DFT results

compound, space group, method, remark, E_form [eV per atom], lab value
gallium aluminum arsenide (GaAl2As3), No. 21, MS2, doubtful: it includes the strain energy of another functional's geometry, -0.51, -
WTa2S5Te, No. 8, r²SCAN, doubtful: it includes the strain energy of another functional's geometry, -0.97, -
Nb2As, I4/mmm, HSE, -, -0.58, -
intermetallic RuPt3, No. 47, r²SCAN, -, 0.01, -
lithium lanthanum indium telluride (Li2LaInTe4), No. 10, PET-MAD-S 1.6 (machine-learned potential), -, -1.12, -
MnV3P2, I4mm, r²SCAN, -, -0.73, -
rubidium cesium palladium carbide (RbCsPdC2), No. 156, vdW-DF-cx, -, -0.01, -
CsYSe2, P-3m1, r²SCAN, -, -2.00, -
In2Ga3As4P, No. 8, optB86b-vdW, doubtful: it includes the strain energy of another functional's geometry, -0.25, -
platinum silicide (PtSi), No. 129, GGA-PBEsol, -, -0.69, PtSi (Pnma): formation enthalpy -120 kJ/mol (298.15 K)
strontium nickel gallium germanide (Sr2Ni2GaGe), No. 99, HSE, -, -0.39, -
InAl2AsSb2, No. 156, MS1, -, -0.23, -
cesium potassium sodium telluride (CsKNa2Te2), No. 99, PBEsol+D3(BJ), doubtful: it includes the strain energy of another functional's geometry, -0.99, -
calcium zinc gallium nitride (CaZn2Ga2N4), No. 8, PBEsol+D3, -, -0.74, -
ScZr2N2, Immm, optB86b-vdW, doubtful: it includes the strain energy of another functional's geometry, -1.64, -
magnesium molybdenum oxide (Mg3MoO6), No. 146, MS2, doubtful: it includes the strain energy of another functional's geometry, -2.45, -